{"compound": "monoclinic GeIrO4", "space_group": "P2/m", "method": "r2SCAN meta-GGA", "cell volume per atom [A^3/atom]": 11.9}
{"compound": "tetragonal AsO3Sr2V2", "space_group": "P4/nmm", "method": "r2SCAN meta-GGA", "cell volume per atom [A^3/atom]": 15.3}
{"compound": "trigonal lutetium hafnium nitride (Lu2HfN3)", "space_group": "P-3m1", "method": "r2SCAN meta-GGA", "cell volume per atom [A^3/atom]": 12.6}
{"compound": "hexagonal Ag15Ba16KPSb15", "space_group": "P-6m2", "method": "HSEsol", "cell volume per atom [A^3/atom]": 30.7}
{"compound": "Na3LiMo6Se8", "space_group": "R-3", "method": "r2SCAN meta-GGA", "cell volume per atom [A^3/atom]": 20.8}
{"compound": "cubic Cd4In4IrLi3Pd4", "space_group": "P-43m", "method": "r²SCAN+rVV10", "cell volume per atom [A^3/atom]": 16.9}
{"compound": "trigonal HgP2Si8Zn2", "space_group": "P-3m1", "method": "r²SCAN+rVV10", "cell volume per atom [A^3/atom]": 21.1}
{"compound": "cubic titanium palladium germanide (TiPdGe)", "space_group": "F-43m", "method": "r2SCAN meta-GGA", "cell volume per atom [A^3/atom]": 17.3, "experiment": "TiPdGe (P-62m): volume 15.52 Å³/atom (293 K, diffraction)"}
{"compound": "monoclinic Al2GeO5", "space_group": "C2/c", "method": "r2SCAN meta-GGA", "cell volume per atom [A^3/atom]": 9.0}
{"compound": "rhombohedral calcium palladium fluoride (CaPdF6)", "space_group": "R-3", "method": "r2SCAN meta-GGA", "cell volume per atom [A^3/atom]": 14.2, "experiment": "volume 14.18 Å³/atom (diffraction)"}
{"compound": "hexagonal Ag4C2SiTi4", "space_group": "P63/mmc", "system": "NSP calculation", "method": "r2SCAN meta-GGA", "cell volume per atom [A^3/atom]": 14.6}
{"compound": "CaAgSnSbO6", "space_group": "R-3", "method": "r2SCAN meta-GGA", "cell volume per atom [A^3/atom]": 13.6}
{"compound": "cubic NSb", "space_group": "P213", "method": "r²SCAN+D4", "cell volume per atom [A^3/atom]": 17.4}
{"compound": "GaIrV2O8", "space_group": "C2/m", "method": "r²SCAN+U", "cell volume per atom [A^3/atom]": 11.8}
{"compound": "rhombohedral scandium nickel silicide (Sc6Ni15Si7)", "space_group": "R3m", "method": "r2SCAN meta-GGA", "cell volume per atom [A^3/atom]": 13.0}
{"compound": "Al2TiO5", "space_group": "P2/m", "method": "r2SCAN meta-GGA", "cell volume per atom [A^3/atom]": 10.3}